DFT results

tetragonal Hf2CN (space group P4/mmm); PBE; D(E) averaged from about 0.4 eV below to about 0.4 eV above EF 0.218 states/eV per atom; enthalpy of mixing ΔH_mix from the Fm-3m end members HfC and HfN -67.61 meV per atom
B2 RhAl; LDA (VWN); D(E) averaged from about 0.4 eV below to about 0.4 eV above EF 0.286 states/eV per atom
cubic Co3NiSi8 (space group Pm-3m); PBEsol; D(E) averaged from about 0.4 eV below to about 0.4 eV above EF 0.289 states/eV per atom; VRH shear modulus G 78.51 GPa; E_VRH 207.0 GPa; highest Gamma-point phonon wavenumber of the calculated cell 408.8 cm-1; Poisson's ratio (Hill) 0.318; longitudinal sound speed in the polycrystalline material 7.622 km s⁻¹
RuRh3 (space group Pm-3m); PBEsol; D(E) averaged from about 0.4 eV below to about 0.4 eV above EF 1.231 states/eV per atom; VRH shear modulus G 190.0 GPa; E_VRH 473.2 GPa; highest Gamma-point phonon wavenumber of the calculated cell 223.9 cm-1; ΔE_mix vs. Fm-3m Rh and Fm-3m Ru 6.213 meV per atom; Poisson's ratio (Hill) 0.245
trigonal Ti3Ru2Os (space group P-3m1); PBEsol; D(E) averaged from about 0.4 eV below to about 0.4 eV above EF 0.263 states/eV per atom; VRH shear modulus G 123.3 GPa; E_VRH 317.1 GPa; highest Gamma-point phonon wavenumber of the calculated cell 293.0 cm-1; enthalpy of mixing ΔH_mix from the Pm-3m end members TiOs and TiRu -0.543 meV per atom; Poisson's ratio (Hill) 0.286
TiNb3C4 (space group Pm-3m); PBEsol; D(E) averaged from about 0.4 eV below to about 0.4 eV above EF 0.336 states/eV per atom; highest Gamma-point phonon wavenumber of the calculated cell 616.1 cm-1
hexagonal Hf3AlB8 (space group P6/mmm); PBEsol; D(E) averaged from about 0.4 eV below to about 0.4 eV above EF 0.140 states/eV per atom; VRH shear modulus G 213.0 GPa; E_VRH 497.3 GPa; c11 575.0 GPa; c12 105.2 GPa; c13 116.7 GPa
tetragonal HfTaC2 (space group P4/mmm), 1/1 SL; PBEsol; D(E) averaged from about 0.4 eV below to about 0.4 eV above EF 0.262 states/eV per atom; VRH shear modulus G 222.9 GPa; E_VRH 534.8 GPa; Drude plasma energy ħω_p averaged over directions 6.582 eV; Drude ħω_p (ab-plane component) 6.436 eV; intraband plasma frequency ωp (E ∥ c) 6.865 eV; vs measured: HfTaC2 (alloy, Fm-3m): Young's modulus = 549 GPa (95.7% dense)
cubic TiVRu2 (space group Fm-3m); LAK (remark: doubtful); D(E) averaged from about 0.4 eV below to about 0.4 eV above EF 0.822 states/eV per atom
body-centered cubic Li; SCAN; D(E) averaged from about 0.4 eV below to about 0.4 eV above EF 0.464 states/eV per atom
hexagonal AlB2 (space group P6/mmm); r²SCAN; D(E) averaged from about 0.4 eV below to about 0.4 eV above EF 0.122 states/eV per atom
tetragonal PdRh (space group P4/mmm); revPBE; D(E) averaged from about 0.4 eV below to about 0.4 eV above EF 1.660 states/eV per atom
tetragonal CuRh (space group P4/mmm); rSCAN; D(E) averaged from about 0.4 eV below to about 0.4 eV above EF 1.389 states/eV per atom
cubic NbMo (space group Pm-3m), 1/1 SL; LDA; D(E) averaged from about 0.4 eV below to about 0.4 eV above EF 0.645 states/eV per atom; Drude plasma energy ħω_p averaged over directions 8.594 eV; orientationally averaged ρλ figure of merit 6.106 10⁻¹⁶ Ω m²
fcc Al; LDA (remark: doubtful); D(E) averaged from about 0.4 eV below to about 0.4 eV above EF 0.408 states/eV per atom
orthorhombic Li5Mg3 (space group Cmmm); LAK; D(E) averaged from about 0.4 eV below to about 0.4 eV above EF 0.415 states/eV per atom